Computed values

crystal  symmetry  system  theory  remark  calculated band gap [eV]  observed
TiNbSbO6  Pna21  -  HSE06  -  3.16  -
K2Ta15O32  R-3, #148  -  r2SCAN  -  0.00  -
Sc3SnN  Pm-3m, #221  -  r2SCAN  -  0.00  -
LuMoO4  P-1, #2  -  HSE06  -  1.98  -
K2Cd2O3  P21/c, #14  -  DD-r2SCANH with spin-orbit coupling  -  2.77  -
YZnAsO  P4/nmm, #129  -  r2SCAN+rVV10  -  1.59  band gap 1.9 eV (optical)
K4Bi2O5  P-1, #2  -  HSE06  -  3.69  -
Sr2BiFeSe5  Pnma, #62  -  HSE06  -  1.60  -
cotunnite-type CaF2  -  start: r²SCAN  GW (G0W0@r2SCAN)  -  12.19  CaF2 (Fm-3m): band gap 12.1 eV
Ca12Ti11Sn(BO3)24  P-1  -  HSE06  -  4.94  -
NdPa2O6  Immm, #71  -  HSE06  4f levels left out  0.98  -
Bi4Si5O14(AsO4)  Pm, #6  -  HSE06  -  2.00  -